DFT results

When ordered Sn0.5Ge0.5Se [No. 160] is calculated with r²SCAN, the theoretical smallest valence-to-conduction band gap at the same k-point is 0.395 eV. We ran PBE+D3(BJ) on a two-dimensional crystal of Sn2HfSSe5 [No. 8] (1-layer-thick film) and found that its formation enthalpy is -0.6 eV atom⁻¹. When TiNbO4 [Cmmm] is calculated with PBEsol, the density of states N(E) averaged over approximately E_F ± 0.2 eV is 0.569 states/eV per atom. When P substituting for S in Pt2SSe3 [P3m1] (1 in 4) is calculated with r2SCAN+rVV10 (remark: doubtful: it includes the strain energy of another functional's geometry), the energy of substitution is 0.3 eV. When Si substituting for B in BTaO4 [I41/amd] (1 in 6) is calculated with PBEsol (remark: doubtful), the theoretical largest energy gap near the Fermi level is 3.408 eV. When a ScKO2(11-20) slab [No. 166] (film thickness 8.0 Å) is calculated with PBEsol, the average nearest-neighbor distance ⟨d_NN⟩ is 2.198 angstrom, the film thickness (nucleus to nucleus) is 7.229 angstrom and the shortest interatomic distance is 1.983 angstrom. We ran PBEsol on the (100) surface of rammelsbergite (NiAs2) [Pnnm] (9.5 Å film) and found that its work function is 4.8 eV. When γ-indium monoselenide [No. 160] is calculated with PBE+D3(BJ), the mean atomic volume is 29 Å3/atom. When a Ge substitutional on P (Ge_P) (next to 4 Al) in ordered Ga0.2Al0.8P [No. 82] (sublattice concentration 1/15) is calculated with vdW-DF-cx, the theoretical largest energy gap near the Fermi level is 1.216 eV and the theoretical energy separation between the highest filled and lowest empty states is 0.000 eV. When Ge3C [P-6m2] is calculated with revPBE, the density of states N(E) averaged over approximately E_F ± 0.2 eV is 0.247 states/eV per atom. We ran PBE on a rock-salt aluminum nitride(001) slab (film thickness 10.1 Å) and found that its γ_surf is 1.3 J/m^2. We ran Stillinger-Weber (force field) on a HgCd5S6(010) slab [No. 8] (film thickness 6.3 Å) and found that its γ_surf is 0.9 J/m^2. As measured, bulk HgS (P3121) has a band gap of 2.1 eV (red form). When a (10-10)-oriented surface of mercuric sulfide (HgS) [No. 186] (film thickness 7.2 Å) is calculated with PBEsol, the theoretical smallest valence-to-conduction band gap at the same k-point is 0.353 eV. When a ZnMg2Si2(001) slab [No. 13] (film thickness 16.7 Å) is calculated with PBEsol, the density of states N(E) averaged over approximately E_F ± 0.2 eV is 0.231 states/eV per atom. When a film with its surfaces parallel to the (010) planes of MoTi (~12 Å thick ({110} of the parent cubic lattice), outermost Ti replaced by Ta) is calculated with LDA, the density of states N(E) averaged over approximately E_F ± 0.2 eV is 1.117 states/eV per atom. We ran PBE on SbPbAsO6 [No. 149] and found that its mean atomic volume is 14 Å3/atom. When a (010)-oriented surface of tantala (Ta2O5) [No. 65] (film thickness 6.4 Å) is calculated with PBEsol (remark: doubtful: it includes the strain energy of another functional's geometry), the γ_surf is 0.7 J/m^2. We ran HSE06@PBE on the (110) surface of Na2HgO2 [I4/mmm] (4.9 Å film) and found that its theoretical smallest valence-to-conduction band gap at the same k-point is 3.550 eV. When Ta2O2F3 [No. 15] is calculated with PBE, the a is 13.11 angstrom, the unit-cell edge length b is 5.244 angstrom and the c-axis lattice parameter is 5.757 angstrom. Measurements on BP (F-43m) find a smallest direct gap of 4.25 eV (film, photo- and electroreflectance). When a cubic boron phosphide(110) slab (film thickness 8.0 Å) is calculated with LDA, the theoretical smallest valence-to-conduction band gap at the same k-point is 1.086 eV. We ran PET-OMat-S (machine-learned potential) on an AlZr2N(10-10) slab [No. 194] (film thickness 11.3 Å) and found that its γ_surf is 1.9 J/m^2. We ran PET-OMAD-S+D3(BJ) (machine-learned potential) on ordered In0.2Al0.8P [No. 160] and found that its C44 is 33.64 GPa, its Voigt-Reuss-Hill Poisson ratio ν_VRH is 0.299, its hardness (Vickers, empirical estimate) is 5.852 GPa, its v_L (polycrystal) is 6.700 km s⁻¹, its transverse wave speed c_T in a polycrystalline solid is 3.589 km s⁻¹ and its Debye characteristic temperature from elastic data is 433.6 K. In the lab, RhCuO2 (R-3m) shows a volume of 11.71 Å³/atom (diffraction). When delafossite RhCuO2 is calculated with r²SCAN, the mean atomic volume is 12 Å3/atom. We ran PBE on a neutral Ni vacancy defect (Vac_Ni) in epsilon-FeSi-type nickel monosilicide (Si-rich environment, 32 atoms per supercell) and found that its formation energy is 0.3 eV. When a neutral Ti vacancy defect (Vac_Ti) (14-fold site) in ordered Zr0.25Ti0.75Si2 [No. 21] (pure-element reservoirs, 36-atom supercell) is calculated with PBEsol, the formation energy is 4.3 eV. When a P substitutional on Se (P_Se) (site 1 of 2) in ordered ZnSe0.5Te0.5 [No. 3] (sublattice concentration 1/6) is calculated with PET-OMat-S+D3(BJ) (machine-learned potential), the energy of substitution is 1.1 eV. When a Pt substitutional on Ru (Pt_Ru) in Al2CoRu [No. 139] (12.5% Pt-doped) is calculated with PW91 (remark: doubtful), the density of states N(E) averaged over approximately E_F ± 0.4 eV is 0.400 states/eV per atom. When a PbCoIrCr(110) slab [No. 216] (film thickness 6.7 Å) is calculated with PBE (remark: doubtful), the magnetization M is 0.7 μ_B/atom. When a SnCo2V(110) slab [No. 225] (film thickness 4.3 Å) is calculated with PBEsol, the work function is 4.6 eV. We ran PBE on an ordered Hf0.5Ti0.5Si2(110) slab [No. 22] (film thickness 4.3 Å) and found that its theoretical bandgap energy is 0.0 eV. We ran revPBE+D3(BJ) on a two-dimensional crystal of SnCuO2 [No. 99] (2-layer slab) (remark: doubtful) and found that its work function is 4.6 eV. When an O substitutional on N (O_N) (site 3 of 3) in Nb2Ti3N5 [No. 12] (sublattice concentration 1/15) is calculated with vdW-DF-cx (remark: doubtful: it includes the strain energy of another functional's geometry), the energy of substitution is -1.2 eV.